Computed values

indium(II) sulfide, freestanding sheet, biaxial strain ε∥ = +0.75% / DFT-PBEsol / ionization potential 6.35 eV
Ti4S7Se in R3m / PET-OMAD-S (machine-learned potential) / GH 28.38 GPa / Young's modulus E in the Hill approximation 71.39 GPa / c11 86.75 GPa / c12 31.12 GPa / c13 26.64 GPa / c33 100.7 GPa
Pt3LaB in P6/mmm / PET-OMat-S (machine-learned potential) / GH 44.20 GPa / Young's modulus E in the Hill approximation 111.7 GPa / c11 283.2 GPa / c12 105.0 GPa / c13 45.78 GPa / c33 45.98 GPa
Sn3ZrS8, freestanding sheet, +0.75% in-plane uniaxial strain perpendicular to the shortest lattice vector / DFT (LDA) (remark: doubtful: the differences between the cells may be largely numerical noise or rounding) / conduction-band effective mass 0.37 mₑ
CuH2AsO4 in Pna21, uniaxial [010] strain of -1.5% / DFT-PBE / average lateral strain 0.449 %
ordered Si0.5Ge0.5 in P63/mmc / MACE-MPA-0 (machine-learned potential) / V/N 18.4 Å^3/atom
PtMo in P4/mmm / WC / density of states within about 0.2 eV of the Fermi energy 0.929 states/eV per atom / mean Fermi speed 4.372 10⁵ m/s
Ga8TaTi4Sc in C2/m / LAK (remark: doubtful: it includes the strain energy of another functional's geometry) / formation energy per atom -0.43 eV atom⁻¹
BaZrAu4Al4 in P4mm / DFT (LDA) (remark: doubtful: it includes the strain energy of another functional's geometry) / formation energy per atom -0.56 eV atom⁻¹
NbZrMoHfO8 in P2 / CHGNet 0.3.0 (machine-learned potential) / GH 23.38 GPa / Young's modulus E in the Hill approximation 66.28 GPa / isotropic Poisson ratio (VRH) 0.418 / isotropic aggregate VP 5.378 km s⁻¹ / speed of sound (shear waves, polycrystal) 2.023 km s⁻¹ / Debye temperature from elastic constants 282.1 K
NiSbTe4 in P2/m / RPBE / theoretical band-gap energy 0.00 eV
PtHfSe4 in P2/m / r2SCAN+rVV10 (remark: doubtful: it includes the strain energy of another functional's geometry) / formation energy per atom -0.91 eV atom⁻¹
Fe2CoPd in I4/mmm / DFT-PBE / V/N 12.7 Å^3/atom
fcc cobalt metal, uniaxial [110] strain of -1% / optB88-vdW / density of states within about 0.2 eV of the Fermi energy 1.141 states/eV per atom / mean Fermi speed 3.717 10⁵ m/s / spin polarisation in the vicinity of the Fermi level -72.74 % / largest single-site spin moment (m_max) 1.591 μ_B; vs expt.: Co (cubic close-packed (fcc), nanocrystalline, Fm-3m): ordered moment 1.8 μB (film, 21.6 nm, for Co, 300 K, SQUID magnetometry)
MnSr2O4 in I4/mmm / DFT-PBEsol (remark: not the ground state) / V/N 12.6 Å^3/atom; vs expt.: volume 12.80 Å³/atom (diffraction)
GeSSe in P3m1 / DFT (LDA) / V/N 20.0 Å^3/atom
C15 Ni2Ca / PET-OMat-S (machine-learned potential) / GH 42.58 GPa / Young's modulus E in the Hill approximation 110.7 GPa / c11 138.0 GPa / c12 68.83 GPa / c44 48.94 GPa / isotropic Poisson ratio (VRH) 0.299
palladium monoselenide in P42/m, uniaxial [110] strain of -2.4% / DFT-PBEsol / theoretical band-gap energy 0.00 eV; vs expt.: unstrained PdSe (P42/m): band gap 0.2 eV (thermal gap)
ordered GeS0.5Se0.5 in Pmn21 / PBE0@PBE / theoretical smallest valence-to-conduction band gap at the same k-point 2.378 eV; vs expt.: GeS0.5Se0.5 (alloy, Pnma): smallest direct gap 1.38 eV (polarised absorption and photoreflectance)
FeNiLuO4 in R3m / DFT-PBE / V/N 11.8 Å^3/atom
fct iron platinum / PBE+rVV10L / density of states within about 0.2 eV of the Fermi energy 0.662 states/eV per atom / mean Fermi speed 5.079 10⁵ m/s / spin polarisation in the vicinity of the Fermi level -39.59 % / largest single-site spin moment (m_max) 2.925 μ_B; vs expt.: ordered moment 2.8 μB (for Fe, by neutron diffraction, on a bulk sample)
MoCrN2 in P-3m1, P-3m1-type order, 62% pairs of dissimilar atoms / WC (remark: doubtful: the cells may differ in a second way, such as a distortion that only some of them made, so their differences needn't come from the stated change) / density of states within about 0.4 eV of the Fermi energy 0.612 states/eV per atom
Ge3Hf3N8 in P-6, -1% biaxial strain in the (0001) plane / DFT-PBEsol / unit-cell edge length a 8.430 Å / unit cell dimension c 3.273 Å / density 7.135 g/cc / mean nearest-neighbour distance 1.898 Å / shortest Hf nearest-neighbour distance 2.001 Å / longest Hf–neighbour distance in the first coordination sphere 2.073 Å
tetragonal magnesium difluoride, uniaxial [100] strain of -1.5% / DFT-PBEsol / theoretical band-gap energy 6.94 eV; vs expt.: unstrained MgF2 (P42/mnm): optical gap 11.8 eV (single crystal, approximate one-photon absorption edge)